First-principles data

| crystal | space group | system | experimental value | theory | remark | result |
|---|---|---|---|---|---|---|
| Mn2OTe | P-6m2 | - | - | DFT-PBE | - | avg. Fermi velocity vF 2.458 10⁵ m/s; maximum local spin moment 3.924 Bohr magnetons |
| NiIr2Si6 | I4/mmm, no. 139 | - | - | PET-OMat-S (machine-learned potential) | without LO-TO splitting | highest phonon wavenumber at q = 0 (without LO–TO splitting) 378 1/cm |
| ZrTi7N8 | C2/m | -0.5% biaxial strain in the (001) plane | - | PET-OMat-S (machine-learned potential) | - | volume per atom 10 Å³/atom |
| Sn3Y | Fm-3m, no. 225 | - | - | DFT-PBEsol | - | volume per atom 27 Å³/atom |
| Au2BrF | I41md, no. 109 | - | - | PBE+D3(BJ) | - | lowest zone-center optical phonon frequency (negative if imaginary) 45.31 1/cm |
| PtRbCsCl6 | F-43m, no. 216 | - | - | DFT-PBE | - | hole conductivity effective mass (directional harmonic mean) 3.422 m_e |
| zirconium nickel stannide half-Heusler | - | - | smallest direct gap = 1.0 eV (half-Heusler, single crystal, optical reflectivity with Kramers-Kronig analysis) | DFT-PBEsol | - | theoretical lowest direct bandgap 0.863 eV |
| ordered Nb0.5Ta0.5SSe | P3m1, no. 156 | -1.5% (0001) biaxial strain | - | PBE+D3(BJ) | - | cell parameter a 3.312 Å; cell length c 12.33 Å; ρ 7.032 g/cc; average distance from each atom to its closest neighbor 2.495 Å; distance from sulfur to the closest atom in its first coordination shell 2.444 Å; first-shell S bond distance (max.) 2.451 Å |
| PdPtNi2 | C2/m, no. 12 | -1% (001) biaxial strain | - | EAM (force field) | - | strain energy 1.708 meV atom⁻¹; mean in-plane stress σ∥ (positive = tensile) -2.172 GPa |
| ordered Cd0.25Zn0.75S | P3m1, no. 156 | uniaxial [1-100] strain of +2.4% | - | DFT-PBEsol | - | cell parameter a 3.915 Å; cell length c 12.68 Å; ρ 4.383 g/cc; average distance from each atom to its closest neighbor 2.341 Å; distance from sulfur to the closest atom in its first coordination shell 2.310 Å; first-shell S bond distance (max.) 2.508 Å |
| NbVO5 | Cc | +1.5% uniaxial strain along [001] | - | DFT-PBE | - | theoretical lowest direct bandgap 2.148 eV |
| vanadium(III) oxide chloride (VOCl) | - | free-standing 2D crystal | - | DFT-PBEsol | - | cell parameter a 3.284 Å; length of lattice vector b 3.848 Å; average distance from each atom to its closest neighbor 2.086 Å; thickness between the outermost atoms 4.976 Å |
| Rb2AgSbCl6 | Fm-3m | -1.2% biaxial strain in the (111) plane | - | DFT-r2SCAN | - | volume per atom 30 Å³/atom |
| ordered Si0.5Ge0.125Sn0.375 | P2, no. 3 | - | - | GFN1-xTB (tight binding) | without LO-TO splitting | highest phonon wavenumber at q = 0 (without LO–TO splitting) 453 1/cm |
| CuGe3Te4 | Cmmm, no. 65 | - | - | DFT-PBE | - | cell parameter a 8.260 Å; length of lattice vector b 11.74 Å; cell length c 4.150 Å; ρ 6.533 g/cc; average distance from each atom to its closest neighbor 2.892 Å; distance from copper to the closest atom in its first coordination shell 2.848 Å |
| BeCo2Ti | Fm-3m, no. 225 | - | - | SevenNet-0 (machine-learned potential) | - | formation energy per atom -0.5 eV/atom |